DFT results

formula & symmetry & case & method & remark & computed electronic band gap [eV] & experimental value \\
\hline
AgRh$_{2}$Zr$_{2}$ (100) surface & P4/mbm, No. 127 & 7.5 Å thick layer & DFT (r2SCAN) & - & 0.0 & - \\
BaMoO$_{8}$V$_{2}$ & C2/m, No. 12 & - & hybrid DFT (HSE06) & - & 0.5 & - \\
SbSeCl & P3m1 & sheet, 1 layer & DFT (LDA) & - & 1.2 & - \\
CCaO$_{3}$-IIIb (001) surface & - & 12.4 Å thick layer & hybrid DFT (HSE06) & - & 6.1 & - \\
K6H4ClF & C2/m & - & DFT (r2SCAN) & - & 4.0 & - \\
SbScTe (010) surface & Pnma, No. 62 & 4.0 Å thick layer & optB88-vdW & - & 0.0 & - \\
Mn$_{4}$TiZr (10$\bar{1}$0) surface & P$\bar{3}$m1, No. 164 & 8.3 Å thick layer & DFT (r2SCAN) & - & 0.0 & - \\
GeO$_{2}$ (100) surface & Pna2$_{1}$, No. 33 & 5.2 Å thick layer & HSEsol & - & 5.5 & bulk GeO2 (rutile, P42/mnm): band gap = 4.68 eV (10 K, optical absorption) \\
As$_{2}$GaIn$_{4}$Sb$_{3}$ (100) surface & I$\bar{4}$m2, No. 119 & 8.9 Å thick layer & DFT-PBEsol & - & 0.4 & - \\
HfPt$_{8}$ (100) surface & I4/mmm, No. 139 & 16.8 Å thick layer & DFT (r2SCAN) & - & 0.0 & - \\
GeMn$_{2}$ & - & slab model of the (10$\bar{1}$0) surface, ≈14 Å thick, Mn → Ti substitution at the outermost Mn sites & DFT (r2SCAN) & doubtful & 0.0 & - \\
Ba$_{2}$Pt$_{3}$Zn$_{6}$ (10$\bar{1}$0) surface & P$\bar{6}$2m, No. 189 & 20.3 Å thick layer & r2SCAN+SOC & - & 0.0 & - \\
Ag$_{2}$BaGe$_{2}$ & - & slab model of the (100) surface, ≈9 Å thick, Ag → Au substitution at the outermost Ag sites & hybrid DFT (HSE06) & - & 0.0 & - \\
RhSn$_{2}$ & I4/mcm, No. 140 & - & r2SCAN+SOC & - & 0.0 & band gap = 0 eV (C16, a metal, no gap) \\
BiSc$_{3}$Te$_{2}$ & I4/mmm, No. 139 & - & r2SCAN-L & - & 0.0 & - \\
Zr2N2O & I4/mmm & (100) surface, 10.0 Å film & r2SCAN+D3(BJ)-ATM & - & 2.4 & - \\
Ti2In & P63/mmc & (11-20) surface, 4.7 Å film & hybrid DFT (HSE06) & - & 0.0 & - \\
AsCaK (100) surface & P4/nmm, No. 129 & 7.6 Å thick layer & hybrid DFT (HSE06) & - & 1.3 & - \\
InGa2B2Sb5 & R3m & - & DFT (LDA) & - & 0.0 & - \\
Mo$_{2}$SSe$_{2}$Te & Cm, No. 8 & two-dimensional crystal, 4-layer & r2SCAN+rVV10 & - & 0.7 & - \\
NTi$_{2}$V$_{2}$ & P4/mmm, No. 123 & - & MS-PBEl & - & 0.0 & - \\
SnGe8C & Cm & - & DFT (r2SCAN) & - & 0.0 & - \\
Ba4SbTe2Br & I4/mmm & (100) surface, 10.3 Å film & rev-vdW-DF2 & - & 0.7 & - \\
CoMnO$_{4}$ & C2/m, No. 12 & two-dimensional crystal, 2-layer & HISS & - & 3.4 & - \\
AlNi$_{4}$ (001) surface & I4/m, No. 87 & 7.1 Å thick layer & hybrid DFT (HSE06) & - & 0.0 & - \\
CoCuRu & P$\bar{3}$m1, No. 164 & - & HSE12 & - & 0.0 & - \\
Au4Cu5Zn & C2/m & - & BLYP & - & 0.0 & - \\
HfZrCoAs & P21/m & (001) surface, 14.0 Å film & HISS & - & 0.0 & - \\
AsCuSSi (11$\bar{2}$0) surface & R3m, No. 160 & 9.4 Å thick layer & hybrid DFT (HSE06) & - & 1.0 & - \\
La2I5 & P21/m & (001) surface, 14.7 Å film & optB88-vdW & - & 0.0 & - \\
IrPdSi$_{2}$ (110) surface & Pmc2$_{1}$, No. 26 & 9.0 Å thick layer & hybrid DFT (HSE06) & - & 0.0 & - \\
Ir3Pt2Ni & P-1 & - & DFT-PBEsol & - & 0.0 & - \\